Computed values

At the linear response in PBEsol level, InLi2Sc (Fm-3m, #225) shows an electron-phonon coupling constant of 0.11.
According to r2SCAN meta-GGA, Ca2N3Ta (C2/m, #12) has a total magnetic moment per atom of 0.00 μB/atom.
According to r2SCAN+rVV10, K2MgP2Rb2 (R-3m, #166) has an enthalpy of formation of -0.45 eV/atom.
According to r2SCAN+rVV10, AlHSiSr (P3m1, #156) has a total magnetic moment per atom of 0.00 μB/atom.
At the r2SCAN meta-GGA level, CdRu2Te (Fm-3m, #225) shows an enthalpy of formation of 0.30 eV/atom.
According to r2SCAN meta-GGA, Be4Co (P-3m1, #164) has a volume of 8.8 Å³ per atom.
According to r2SCAN+rVV10, AsNaRb2 (P63/mmc, #194) has a volume of 35.0 Å³ per atom.
At the PBEsol, on the structure from r2SCAN+D4, of the electrons alone level, BiPS3Se (P-1, #2) shows a n_PBEsol of 2.776 and a birefringence Δn calculated with PBEsol of 0.723.
According to the Wannier-Mott model (on r2SCAN's masses and permittivity), CuZn2GaTe4 (I-42m) has a Wannier-Mott exciton radius of 72.7 Å and a Wannier–Mott exciton Rydberg energy Ry* of 0.011 eV.
According to HSE06 hybrid DFT, beta-GaSe (P63/mmc) has a calculated min. direct gap of 2.22 eV, a density of 4.51 g/cm3 and a decomposition energy ΔEd (compound minus competing phases) of -113 meV atom⁻¹. When it is measured, the smallest direct gap is 1.97 eV (powder, diffuse reflectance) and the density is 5.03 g/cm³ (hexagonal).
At the r2SCAN meta-GGA level, monoclinic NbO4Sm shows a bulk modulus of 139 GPa.
According to r2SCAN meta-GGA, BNiTa4 (P4/mcc, #124) has a total magnetic moment per atom of 0.00 μB/atom.
At the r2SCAN meta-GGA level, orthorhombic P2Si (Pbam, #55) shows an enthalpy of formation of -0.16 eV/atom.
At the r2SCAN meta-GGA level, Mg2O6SbSc (R3, #146) shows a density of 4.69 g/cm3, a decomposition energy ΔEd (compound minus competing phases) of 16 meV atom⁻¹ and a cohesive energy Ec of 5.44 eV/atom.
At the r2SCAN+rVV10 level, F2H2K2Yb (I4/mmm, #139) shows a density of 3.54 g/cm3, a decomposition energy ΔEd (compound minus competing phases) of 108 meV atom⁻¹ and a cohesive energy Ec of 3.41 eV/atom.
According to r2SCAN meta-GGA, Br2SeSn2 (R-3m, #166) has an electron band mass of 0.30 m_e.
According to r2SCAN meta-GGA, Cl2ORu (Immm, #71) (element: O, hole: whole) has an offset of the first spectral maximum above the first inflection of 0.4 eV.
At the r2SCAN meta-GGA level, OPb (P63/mmc, #194) shows a volume of 17.9 Å³ per atom. Measurements on OPb (P4/nmm) find a volume of 19.63 Å³/atom (78 K, diffraction).
At the r2SCAN meta-GGA level, Co3RhN (Pm-3m) shows a spin polarisation P of the electric current of -38 %, a lowest plasma frequency ωp along any direction of 4.25 eV, a largest principal plasma frequency of 4.25 eV, a ρλ figure of merit of 8.3 10⁻¹⁶ Ω m², a best-axis ρλ product of 8.3 10⁻¹⁶ Ω m² and a resistivity–mean free path product along the least favorable axis of 8.3 10⁻¹⁶ Ω m².
At the DFT (PBEsol) level, Be2CaSi2 (I4/mmm, #139) shows an enthalpy of formation of -0.28 eV/atom.
At the a constant relaxation time in r2SCAN with spin-orbit coupling level, HfNiS2 (P3m1, #156) (temperature: 600, doping: 21) shows a CRTA Seebeck coefficient α at an n-type doping level of 10²¹ cm⁻³ and 600 K of -159 uV/K and a S (p-type, 10²¹ cm⁻³, 600 K, constant τ) of 44 uV/K.
At the r2SCAN, of the electrons alone, at long wavelengths level, CaGa2Mg2N4 (Cm, #8) shows a RI of 2.332 and a refractive index anisotropy (Δn) of 0.073.
According to r2SCAN+rVV10, Cl4NbO2Ta (C2, #5) has an enthalpy of formation of -2.15 eV/atom.
At the r2SCAN meta-GGA level, Li2Be2O3 (C2/m) shows a static εr of 9.2.